Calculated properties

In experiments on Y2O3 (Ia-3), the volume is 15.07 Å³/atom (298 K, diffraction).
Q: What does MACE-MPA-0 (machine-learned potential) give for Y2O3 in Pccn?
A: The volume is 15 Å³/atom.